| formula | symmetry | system | theory | remark | formation energy per atom [eV atom⁻¹] | observed |
|---|---|---|---|---|---|---|
| BaAl4 | I4/mmm | - | PBE | - | -0.25 | formation enthalpy = -28 kcal/mol, or -0.243 eV/atom (298 K) |
| L12 LaPb3 | Pm-3m | - | PBE | - | -0.45 | formation enthalpy = -229.3 kJ/mol (300 K, direct isoperibol calorimetry) |
| In2Ga3AlSb2As4 | Cm | - | r²SCAN+rVV10 | doubtful: it includes the strain energy of another functional's geometry | -0.32 | - |
| Sb2SSeTe | R3m | nanosheet, 1 layer thick | r²SCAN+D3(BJ) | - | -0.13 | - |
| TaZrS4 | P2/m | nanosheet, 1 layer thick | r²SCAN+rVV10 | doubtful: it includes the strain energy of another functional's geometry | -1.44 | - |
| Sn2GeSe6 | C2/m | nanosheet, 1 layer thick | PBE+D3 | doubtful: it includes the strain energy of another functional's geometry | -0.16 | - |
| Sr2SnTiO6 | P4/mmm | - | PBEsol | - | -2.79 | - |
| Sn2Si3C4Ge | P3m1 | - | PBEsol | doubtful: it includes the strain energy of another functional's geometry | 0.48 | - |
| B2 RuZr | Pm-3m | - | PBEsol | - | -0.64 | formation enthalpy = -137 kJ/mol, or -0.712 eV/atom (calorimetry) |
| WMoSe4 | C2/m | nanosheet, 1 layer thick | optB88-vdW | doubtful: it includes the strain energy of another functional's geometry | -0.53 | - |
| GaAl4 | C2/m | - | MACE-MPA-0 (machine-learned potential) | - | 0.01 | - |
| In2GaSc3N6 | P31m | - | PBE | - | -0.87 | - |
| Al5GaAs3I3 | Cm | - | PBEsol+D3(BJ) | doubtful: it includes the strain energy of another functional's geometry | -0.19 | - |
| Hf4Sn2SiGeO16 | Pmmm | - | PBEsol | doubtful: it includes the strain energy of another functional's geometry | -2.68 | - |
| NaLiTaNbO6 | R3 | - | MACE-MPA-0 (machine-learned potential) | - | -2.72 | - |
| Ti2SnS3Se3 | - | nanosheet | PBEsol | - | -0.88 | - |
| Sc2AlInN4 | Pmm2 | - | PBE | doubtful: it includes the strain energy of another functional's geometry | -1.25 | - |
| ZrGa2 | Cmmm | - | MACE-MPA-0 (machine-learned potential) | - | -0.58 | - |
| B1 lead monosulfide | - | - | PET-OMat-S (machine-learned potential) | - | -0.55 | formation enthalpy = -100.4 kJ/mol (298 K) |
| TaWN2 | P3m1 | - | PBEsol | - | -0.49 | - |
| Ge2STe | Cm | - | LDA | doubtful: it includes the strain energy of another functional's geometry | -0.16 | - |
| ScAl3N4 | Cm | - | PBE | - | -1.38 | - |
| Si3C2Ge | I-4m2 | - | SevenNet-l3i5 (machine-learned potential) | doubtful: it relaxed to a cell whose proportions differ from the given one's by over 8% | 0.03 | - |
| In2GaAl3N6 | Cm | - | MACE-MPA-0 (machine-learned potential) | - | -0.75 | - |
| AgInS2 | Pna21 | - | SCAN | doubtful: it includes the strain energy of another functional's geometry | -0.55 | - |
| rubidium tetrafluoroaluminate | P4/mbm | - | PBEsol | - | -3.34 | - |
| Bi2Sb4Se3Te6 | C2/m | nanosheet, 1 layer thick | PET-OMAD-S (machine-learned potential) | doubtful: it includes the strain energy of another functional's geometry | -0.20 | - |
| C49 titanium disilicide | - | - | PBEsol | - | -0.66 | TiSi2 (Fddd): formation enthalpy = -42.9 kcal/mol (298 K) |
| CsRbO2 | Imm2 | - | PBEsol | - | -1.09 | - |
| t-zirconium(IV) oxide | - | - | PBEsol | - | -3.51 | ZrO2 (α, monoclinic, P21/c): formation enthalpy = -263.04 kcal/mol (single crystal, 298.15 K) |
| Te4TiGeO12 | P-1 | - | SevenNet-0 (machine-learned potential) | - | -1.51 | - |
| Zr3TaTe8 | P2/m | - | PET-OMat-S (machine-learned potential) | doubtful: it includes the strain energy of another functional's geometry | -0.72 | - |